HSE06 run on triclinic CuMg₂As₂O₈ (space group P1̄, no. 2), neutral interstitial F atom (Fᵢ), calculated in a cell of 26 atoms finished: calculated electronic gap between occupied and empty levels = 2.350 eV, M_tot per cell = 1 μ_B, maximum spin magnetic moment on a single atom = 0.773 μ_B
PET-OMat-S+D3(BJ) (machine-learned potential) run on t-HfO₂ finished: atomic volume = 11 Å3/atom [experiment: HfO2 (P21/c): volume 11.53 Å³/atom (diffraction)]
HSE06 run on monoclinic InCuSrS₃ (space group P2₁/m, no. 11) finished: heat of formation = -1.1 eV/atom
SevenNet-0+D3(BJ) (machine-learned potential) run on trigonal PNO (space group P3₂, no. 145), substitutional Si impurity at the P site (Si_P), substitution level 1/18 finished: substitutional energy = -0.7 eV
r2SCAN run on cubic Mn₃Ge (space group Pm3̄m, no. 221) (remark: doubtful) finished: atomic volume = 14 Å3/atom
r2SCAN run on tetragonal NiYP₂(100) surface (space group I4̄m2, no. 119), 9.4 Å thick finished: mean nearest-neighbour distance = 2.356 Å, film thickness t from the outermost nuclear positions = 7.721 Å, shortest interatomic distance = 2.150 Å
PET-OMAD-S (machine-learned potential) run on Al6Ge5 (space group R-3c), Cd substituting for Ge (6-fold site), 1 in 20 finished: substitutional energy = 1.3 eV
HSE06 run on tetragonal Ag₄Sr₂SbAs₃ (space group P4̄m2, no. 115), neutral As vacancy (V_As) (8-fold site), calculated in a cell of 30 atoms finished: density of states within about 0.4 eV of the Fermi energy = 0.197 states/eV per atom
rev-vdW-DF2 run on Li2H6S3O (space group Cm) (remark: doubtful: the cell and its end members may not have kept one structure) finished: enthalpy of mixing ΔH_mix from the C2/m end members LiH₃O₂ and LiH₃S₂ = 53.72 meV per atom
PBEsol run on FeRh4AuGa2 (space group P4/mmm), neutral Au vacancy, 32-atom cell, from the pure elements finished: defect formation enthalpy ΔHf = 1.4 eV
r2SCAN run on Ga8P5Sb3 (space group Pm), neutral P-on-Ga antisite (site 7 of 8), 32-atom cell finished: calculated largest gap near EF = 0.482 eV, calculated electronic gap between occupied and empty levels = 0.482 eV
SOGGA11 run on hexagonal Zn₄PdHf (space group P6/mmm, no. 191) finished: density of states within about 0.4 eV of the Fermi energy = 0.337 states/eV per atom
HISS run on tetragonal La₅Mg₄Ca(110) surface (space group P4/mmm, no. 123), 5.6 Å thick finished: E_vac − EF = 3.2 eV
HSE06 run on monoclinic PdFe₂Nb₈Sb₄ (space group C2, no. 5), substitutional Hf impurity at the Nb site (Hf_Nb), substitution level 1/16 finished: density of states within about 0.4 eV of the Fermi energy = 0.422 states/eV per atom
PBEsol run on orthorhombic Zn₆Mg₂SeS₃Te₄ (space group Fmm2, no. 42) finished: enthalpy of mixing ΔH_mix from the Pmm2 end members MgZn₃Se₂Te₂ and MgZn₃S₂Te₂ = 4.970 meV per atom
HSE03 run on trigonal Al₄CuNi(101̄0) surface (space group P3̄m1, no. 164), 9.8 Å thick finished: density of states within about 0.2 eV of the Fermi energy = 0.289 states/eV per atom